Simulation summary

According to DFT-r2SCAN, RhCu3 (I4/mmm, tetragonal) has a near-Fermi-level density of states (DOS, window half-width ≈ 0.2 eV) of 0.598 states/eV per atom, a Fermi velocity averaged over the Fermi surface of 2.305 10⁵ m/s, a product of resistivity and electron mean free path, averaged over directions of 27.44 10⁻¹⁶ Ω m², a ρ0λ within the basal plane of 24.24 10⁻¹⁶ Ω m² and a ρλ along the c-axis of 37.27 10⁻¹⁶ Ω m².
According to TM, Ti4CoNi7 (P2/m, monoclinic) (remark: doubtful: it includes the strain energy of another functional's geometry) has an enthalpy of mixing ΔH_mix from the Fd-3m end members TiCo2 and TiNi2 of -2.095 meV atom⁻¹.
At the DFT (LDA) level, BeCd4S5 (I-4, tetragonal) (at 2 GPa) shows a calculated Eg of 1.42 eV.
Experimentally, CaTe (Fm-3m) at ambient pressure has an optical gap of 4.1 eV. At the DFT-HSE06 level, rocksalt calcium telluride (at 1.5 GPa) shows a calculated Eg of 2.27 eV.
At the DFT-HSE06 level, Cu4SnPbSe6 (Cm) shows a ΔHf of -0.34 eV per atom.
According to DFT (LDA), Au2Cu (I4/mmm, tetragonal) has a volume per atom of 15.0 Å3/atom.
At the DFT-HSE06 level, Hf4CN2 (I-4m2, tetragonal) shows a calculated Eg of 0.00 eV.
According to rSCAN, HfFeS2 (P-31m) (remark: not the ground state) has a near-Fermi-level density of states (DOS, window half-width ≈ 0.4 eV) of 0.623 states/eV per atom, a spin polarization around the Fermi energy of -29.63 % and a maximum local spin moment of 2.964 μB.
According to optB88-vdW, PbSi4C (Imm2, orthorhombic) (-1.2% uniaxial strain along [010]) has a calculated Eg of 0.00 eV.
As measured, CaMgC2O6 (R-3) has a highest zone-centre phonon of 1441 cm⁻¹ (295 K, Raman). According to DFT-PBEsol, dolomite CaMgC2O6 (R-3) (remark: without LO-TO splitting) has a highest-frequency Γ mode without LO–TO splitting of 1437 cm-1.
In the lab, Ta3Sn (Pm-3n) shows a band gap of 0 eV (A15, a metal, no gap). At the DFT-HSE06 level, Ta3Sn (Pm-3n) shows a calculated Eg of 0.00 eV.
Measurements on In2S3 (beta, tetragonal, I41/amd) find a band gap of 2.0 eV (single crystal, optical absorption). According to DFT (LDA), indium(III) sulfide (C2/m, monoclinic) has a calculated Eg of 0.46 eV.
According to DFT-PBEsol, CSi3Ge4 (P3m1, trigonal) has a near-Fermi-level density of states (DOS, window half-width ≈ 0.2 eV) of 0.112 states/eV per atom.
According to DFT-PBEsol, CdI2Cl (C2, monoclinic) has a mean bond length at the I site for 2-fold coordination of 2.742 angstrom and a mean bond length at the Cl site for 2-fold coordination of 2.566 angstrom.
At the DFT-HSE06 level, LiIrTe2 (R-3m, rhombohedral) shows a ΔHf of -0.59 eV per atom.
According to DFT-r2SCAN, HfTiPd2W2 (Imm2) (+2.25% uniaxial strain along [010]) has a longest center-to-vertex distance in the Hf coordination polyhedron of 3.268 angstrom and an average transverse strain of -0.604 %.
According to DFT-r2SCAN, NaAlSnS4 (I-4) (remark: doubtful) has a directional harmonic mean hole mass ⟨1/mh*⟩⁻¹ of 1.998 m0.
According to PBEsol+SOC, SrHfCoAs2 (I-4m2) has a calculated Eg of 0.00 eV.
According to PET-OMAD-S (machine-learned potential), Cu2HgPbS2Se2 (Fmm2) (remark: metallic, and in good metals electrons carry most of the heat; the lattice part leaves out scattering by electrons, so may be too high) has a lowest q = 0 optical phonon frequency ν_opt (minus sign if imaginary) of 40.09 cm-1, a Tr(κL)/3 at 300 K of 1.724 W/(m·K) and a Tr(κL)/3 at 300 K with zero isotopic mass variance of 1.731 W/(m·K).
According to DFT-r2SCAN, chalcopyrite magnesium germanium phosphide has a volume per atom of 22.1 Å3/atom.
According to DFT (LDA), sodium hexabromoplatinate (R-3, rhombohedral) has a conduction-band effective mass of 1.68 m0.
At the PET-OMAD-S (machine-learned potential) level, CrB-type vanadium monoboride (-1.2% biaxial strain in the (100) plane) shows a strain energy per atom of 4.733 meV atom⁻¹ and a ⟨σ∥⟩ (tension positive) of -7.248 GPa.
At the rMS-RPBEl level, W2Si (I4/mcm, tetragonal) shows a volume per atom of 14.4 Å3/atom.
At the CHGNet 0.3.0 (machine-learned potential) level, ordered PbSe0.5Te0.5 (R-3m, rhombohedral) (+1.5% biaxial strain in the (0001) plane) shows a lowest q = 0 optical phonon frequency ν_opt (minus sign if imaginary) of 11.62 cm-1.